compound, symmetry, experiment, functional, E_form [eV/atom]
AlB2-type ScB2, P6/mmm, "formation enthalpy -307 kJ/mol, or -1.06 eV/atom (298 K, solute-solvent drop calorimetry)", BLYP, -0.81
L21 VRu2Ge, -, -, BEEF-vdW, -0.35
rock-salt BaSe, Fm-3m, formation enthalpy -89 kcal/mol (298.15 K), r²SCAN-L, -2.30
chalcopyrite silver aluminium telluride, -, -, r²SCAN+D3, -0.40